Computed values

Formula & Symmetry & Theory & Result & measured \\
\hline
cubic Os$_{2}$BeAl & Fm-3m, cubic & DFT-r2SCAN & net magnetic moment 0.00 μB per atom & - \\
monoclinic K$_{3}$Re$_{2}$P$_{4}$ & Cm, monoclinic & r2SCAN+rVV10 & width of the clear window above the lowest plasmon 0.87 eV; width of the hyperbolic range of photon energy 0.70 eV; chroma C* 11; lightness L* 56; redness a* 4; yellowness b* -11 & - \\
orthorhombic CuBe$_{2}$BS$_{4}$ & Pmn2$_{1}$, orthorhombic & DFT-HSE06 & volume 14.3 Å³ per atom & - \\
orthorhombic CaSiH & Cmcm, orthorhombic & DFT-r2SCAN & volume 16.9 Å³ per atom & - \\
Ba3CaF8 & Pm-3m & DFT-r2SCAN & net magnetic moment 0.00 μB per atom & - \\
tetragonal neodymium nickel arsenide (NdNi₂As₂) & P4/nmm, #129 & DFT-r2SCAN & lowest plasma frequency of any direction 3.08 eV; highest plasma frequency of any direction 4.25 eV; root-mean-square Fermi velocity 5.39 10⁵ m/s; resistivity times mean free path 18.4 10⁻¹⁶ Ω m²; resistivity times mean free path, along the best axis 15.1 10⁻¹⁶ Ω m²; resistivity times mean free path, along the worst axis 32.5 10⁻¹⁶ Ω m² & - \\
tetragonal LiCuF$_{4}$ & I4/mcm, tetragonal & DFT-r2SCAN & volume 10.4 Å³ per atom & - \\
orthorhombic MgAl$_{2}$B$_{4}$ & Immm, orthorhombic & DFT-r2SCAN & logarithmic mean energy of the phonons that couple in r2SCAN 55.7 meV; product of λ and the phonons' mean square energy in r2SCAN 1112 meV² & - \\
cubic LiPdPtAl & F-43m, cubic & DFT-PBEsol & volume 13.2 Å³ per atom & - \\
tetragonal Tl$_{4}$BaV$_{2}$O$_{8}$ & P4$_{2}$/mnm, tetragonal & DFT-r2SCAN & formation energy -2.06 eV per atom & - \\
tetragonal KSrBi$_{2}$O$_{6}$ & I-42m, tetragonal & DFT-PBEsol & computed band gap 0.00 eV & - \\
rhombohedral Sr$_{4}$BN$_{3}$F$_{2}$ & R-3m, rhombohedral & r2SCAN+rVV10 & static dielectric constant 14.4 & - \\
NiAs-type MnTe & - & r2SCAN+rVV10 & largest atomic moment 4.35 μB; magnetisation 0.00 T; lead of parallel spins over the best other order -163 meV per magnetic atom & ordered moment = 5 μB (NiAs type, for Mn) \\
tetragonal Co$_{2}$AlSi$_{3}$ & P-4m2, tetragonal & DFT-r2SCAN & density 4.87 g/cm³; energy above competing phases 45 meV/atom; cohesive energy 4.88 eV/atom; states at Fermi level 0.46 per eV per atom & - \\
orthorhombic NbPdPt & Imm2, orthorhombic & PBEsol, Reuss's bound at 300 K & Reuss bulk modulus at 300 K by PBEsol 236.6 GPa & - \\
CaPt2Si & P6222 & DFT-r2SCAN & density 9.86 g/cm³; energy above competing phases 12 meV/atom; cohesive energy 5.60 eV/atom; states at Fermi level 0.38 per eV per atom & - \\
monoclinic NaGaGe$_{2}$O$_{6}$ & C2/c, monoclinic & DFT-r2SCAN & net magnetic moment 0.00 μB per atom & - \\
stishovite (SiO$_{2}$) & P4$_{2}$/mnm, tetragonal & DFT-r2SCAN & computed least direct gap 6.64 eV & optical gap = 8.75 eV (single crystal, 290 K, optical absorption threshold) \\
LiMg2Ga2 & P4/m & DFT-r2SCAN & net magnetic moment 0.00 μB per atom & - \\
cubic LiCuAl$_{2}$ & Fm-3m, cubic & DFT-r2SCAN & computed band gap 0.00 eV & - \\
orthorhombic CuTl$_{2}$AlP$_{2}$ & Ibam, orthorhombic & r2SCAN+rVV10 & volume 21.5 Å³ per atom & - \\
monoclinic KBe$_{2}$Br$_{3}$Cl$_{2}$ & C2, monoclinic & r2SCAN+rVV10 & static dielectric constant 6.5 & - \\
tetragonal ScRu$_{2}$Si$_{2}$ & I4/mmm, tetragonal & PBEsol, at 300 K with vibrations & volume at 300 K with vibrations by PBEsol 15.60 Å³ per atom & - \\
monoclinic K$_{2}$TlAsS$_{3}$ & Cm, monoclinic & r2SCAN+rVV10 & density 3.98 g/cm³; energy above competing phases 23 meV/atom; cohesive energy 3.22 eV/atom & - \\